Simulation summary

[HSE06+D3(BJ)] Hf2TaS4Se2 (space group P-3m1): mean density of states in a window of roughly ±0.4 eV centred on EF = 0.216 states/eV per atom
[optPBE-vdW] Au1 Fe1 O6 Sr2 (space group R-3) (remark: not the ground state): maximum spin magnetic moment on a single atom = 3.276 μ_B
[v2-sregTM] Fe2Co (space group P-3m1), (11-20) surface, 7.9 Å film: work function Φ = 4.9 eV
[HSE03] Sc4 Si3 (space group I-43d), neutral B interstitial, 28-site supercell: mean density of states in a window of roughly ±0.4 eV centred on EF = 0.318 states/eV per atom
[DFT-HSE06] B2 Hg1 O6 Sn1 (space group R-3): hole effective mass mh* harmonically averaged over directions = 1.582 m₀
[r²SCAN+D3(BJ)-ATM] S5 Ta3 (space group P1): formation energy = -1.3 eV atom⁻¹
[rVV10] ordered HfS0.5Se1.5 (space group Pmn2_1): formation energy = -1.4 eV atom⁻¹
[DFT-HSE06] Ni2 Pt1 Zr2(100) slab (space group P4/mbm), t_film = 3.4 Å: computed Eg = 0.0 eV
[DFT-r2SCAN] ordered In0.2Ga0.8As0.8Sb0.2(100) slab (space group Imm2), t_film = 8.3 Å: CBM depth below vacuum = 4.0 eV
[r²SCAN+rVV10] Co1 Pb1 Sn1 (space group P4/mbm): mean density of states in a window of roughly ±0.4 eV centred on EF = 0.665 states/eV per atom
[DFT-PBEsol] F6 Sc1 Zr1 (space group Fm-3m), Lu at the Zr position, 1 of 4 replaced: energy of substitution = -2.6 eV
[r²SCAN+rVV10] Cu4 Ni1(110) slab (space group I4/m), t_film = 4.0 Å (remark: doubtful): mean density of states in a window of roughly ±0.2 eV centred on EF = 0.551 states/eV per atom
[DFT-PBEsol] RhNiP (space group P-62m): atomic volume = 12 Å³ per atom
[DFT-r2SCAN] Bi1 Ga2 O6 Sb1 (space group Cm): formation energy = -1.7 eV atom⁻¹
[BLYP] Cd3 Ni1(111) slab (space group Pm-3m), t_film = 7.1 Å (remark: doubtful): mean density of states in a window of roughly ±0.2 eV centred on EF = 0.656 states/eV per atom
[DFT-r2SCAN] O1 Sr1 Te1 Zn1 (space group Cmc2_1): effective mass of electrons = 0.22 m₀
[DFT-r2SCAN] C1 Ge1 Pb2(11-20) slab (space group R3m), t_film = 6.1 Å: surface energy σ = -0.1 J/m^2
[DFT-r2SCAN] Fe5 Ge3 Mn1 (space group P-31m), Co at the Mn position (8-fold site), 1 of 4 replaced: mean density of states in a window of roughly ±0.4 eV centred on EF = 0.608 states/eV per atom, spin polarisation near the Fermi level = -41.66 %, total spin magnetic moment of the cell = 57.35 μ_B, maximum spin magnetic moment on a single atom = 3.391 μ_B
[DFT-PBEsol] Cu1 Sc1 Sr1 Te3 (space group Cmcm): computed energy gap between occupied and unoccupied states = 0.115 eV
[DFT-PBEsol] Ag5 Ir1 Sc6 (space group Immm), neutral Ag vacancy (site 2 of 3), 24-site supercell: mean density of states in a window of roughly ±0.4 eV centred on EF = 0.879 states/eV per atom
[DFT-PBEsol] Cd1 K2 Sn1 (space group Cmcm), neutral Sn interstitial, 32-atom supercell, referenced to the pure elements: defect formation enthalpy ΔHf = 0.9 eV
[DFT-r2SCAN] C1 Hf2 Sn1 (space group R-3m), Y at the Hf position, 1 of 14 replaced: energy of substitution = -0.1 eV
[DFT-PBEsol] Cs1 Se2 Te1 Tl1(010) slab (space group C2/m), t_film = 8.1 Å: ionization potential = 3.9 eV
[DFT-r2SCAN] CaPd4P2 (space group P42/mnm), (001) surface, 7.4 Å film: mean density of states in a window of roughly ±0.2 eV centred on EF = 0.845 states/eV per atom
[DFT-PBEsol] Co1 Fe1 Mn2 (space group R3m): formation energy = 0.0 eV atom⁻¹
[DFT-r2SCAN] Co4 Ge6 Mn1(001) slab (space group I-42m), t_film = 12.8 Å (remark: doubtful: it includes the strain energy of another functional's geometry): surface energy σ = 1.5 J/m^2
[DFT-PBEsol] Ta2VFe (space group Fm-3m), (110) surface, 8.7 Å film: surface energy σ = 2.9 J/m^2
[optB88-vdW] TiNbCAs (space group P-6m2), (11-20) surface, 6.5 Å film: mean density of states in a window of roughly ±0.2 eV centred on EF = 0.453 states/eV per atom
[DFT-HSE06] corundum-type indium sulfide: computed widest band gap in the vicinity of the Fermi level = 1.435 eV, computed energy gap between occupied and unoccupied states = 1.435 eV; vs experiment: In2S3 (I41/amd): band gap = 2.12 eV (powder, optical characterisation)
[HSE12s] Ca2 Pd3 Sb1 (space group P6_3/mmc): mean density of states in a window of roughly ±0.4 eV centred on EF = 0.421 states/eV per atom
[r²SCAN+SOC] ZrAg4 (space group Immm), (001) surface, 14.5 Å film: work function Φ = 3.4 eV
[DFT-HSE06] TaNb3Mo (space group P-1), V substituting for Ta, 1 in 6: energy of substitution = 0.3 eV